Simulation summary

Compound, Symmetry, Theory, MLIP-relaxed volume [Å^3/atom], Formation energy ΔEf with structures relaxed and evaluated by a machine-learned interatomic potential [eV/atom], Energy relative to competing phases from a machine-learning potential at its own optimized geometries [meV/atom], measured
YInO3, P63cm, "the learned potential PET-MAD, at its own relaxed structure and not DFT's", 14.02, -2.871, 3, volume 13.86 Å³/atom (diffraction)
Pt2O3, R-3m, "the learned potential PET-MAD, at its own relaxed structure and not DFT's", 13.94, -0.365, 219, -
La3Ge2, I4/mmm, "the learned potential PET-MAD, at its own relaxed structure and not DFT's", 35.15, -0.666, 237, -
Mg2PtP2, P63mc, "the learned potential PET-MAD, at its own relaxed structure and not DFT's", 18.15, -0.660, 174, -
YSi2N3, Cmc21, "the learned potential PET-MAD, at its own relaxed structure and not DFT's", 12.82, -1.141, 310, -
CuNbCO5, C2/c, "the learned potential PET-OMATPES, at its own relaxed structure and not DFT's", 10.96, -1.713, 52, -
InTa3N6, I41/amd, "the learned potential PET-MAD, at its own relaxed structure and not DFT's", 13.11, -0.911, 124, -
Ag2BaO3, Cmmm, "the learned potential PET-MAD, at its own relaxed structure and not DFT's", 16.84, -1.113, 64, -
TiZnSn, P63/mmc, "the learned potential PET-MAD, at its own relaxed structure and not DFT's", 17.49, -0.161, 131, -
MnSnO4, Pbcn, "the learned potential PET-OMATPES, at its own relaxed structure and not DFT's", 10.53, -1.855, 77, -
Ta6Si, Cmmm, "the learned potential PET-MAD, at its own relaxed structure and not DFT's", 17.54, -0.125, 144, -
FeAl3, P63/mmc, "the learned potential PET-OMATPES, at its own relaxed structure and not DFT's", 13.85, -0.206, 24, "FeAl3 (C2/m): formation enthalpy -105 kJ/mol, or -0.273 eV/atom (298 K)"
Nb2SeO7, C2, "the learned potential PET-MAD, at its own relaxed structure and not DFT's", 15.56, -2.208, 28, -
FeGa, P63/mmc, "the learned potential PET-OMATPES, at its own relaxed structure and not DFT's", 14.88, -0.038, 82, FeGa (R-3m): volume 13.33 Å³/atom (diffraction)
WTe, P63/m, "the learned potential PET-MAD, at its own relaxed structure and not DFT's", 28.64, -0.067, 29, -
Sr2Y2O5, P21/m, "the learned potential PET-MAD, at its own relaxed structure and not DFT's", 15.78, -3.375, 125, -
CaNiSnN2, Cc, "the learned potential PET-OMATPES, at its own relaxed structure and not DFT's", 14.58, -0.124, 376, -
Ba3WP4, Pnma, "the learned potential PET-MAD, at its own relaxed structure and not DFT's", 29.60, -1.113, -63, -
IrZn4, C2/c, "the learned potential PET-MAD, at its own relaxed structure and not DFT's", 13.79, -0.275, 4, -
Ag3ScO3, I4132, "the learned potential PET-MAD, at its own relaxed structure and not DFT's", 12.95, -1.372, 130, -
Th5Be3Si3, Amm2, "the learned potential PET-MAD, at its own relaxed structure and not DFT's", 21.33, -0.515, 22, -
K3BN2, I4/mmm, "the learned potential PET-MAD, at its own relaxed structure and not DFT's", 19.72, -0.537, 46, -
YGaO3, R-3m, "the learned potential PET-MAD, at its own relaxed structure and not DFT's", 12.88, -2.899, 146, -
GdZn3O4, P-1, "the learned potential PET-OMATPES, at its own relaxed structure and not DFT's", 13.41, -2.077, 105, -
Ba2CaY2C3, P-1, "the learned potential PET-MAD, at its own relaxed structure and not DFT's", 30.10, -0.260, 46, -
BaP2, C2/c, "the learned potential PET-MAD, at its own relaxed structure and not DFT's", 28.30, -0.982, 37, -
AuP, Imma, "the learned potential PET-MAD, at its own relaxed structure and not DFT's", 24.47, -0.155, -23, -
TaCoB2, Pnma, "the learned potential PET-OMATPES, at its own relaxed structure and not DFT's", 9.44, -0.639, -16, -
Ba2O, Ibam, "the learned potential PET-MAD, at its own relaxed structure and not DFT's", 46.27, -1.880, -19, -
Mg9N4Te3, P-3, "the learned potential PET-MAD, at its own relaxed structure and not DFT's", 17.34, -0.796, 188, -
Ta4Sn, R-3m, "the learned potential PET-MAD, at its own relaxed structure and not DFT's", 18.57, 0.013, 82, -
Ni2Al, I4/mmm, "the learned potential PET-OMATPES, at its own relaxed structure and not DFT's", 11.22, -0.435, 77, -